Experimentally, KIO4 (I41/a) has a volume of 17.49 Å³/atom (diffraction). KIO4 in I41/a was studied in r2SCAN, where its volume equals 17 Å^3/atom.

Within r2SCAN, ZnNi₁₂B₅ in #71 is found to have a volume of 9 Å^3/atom.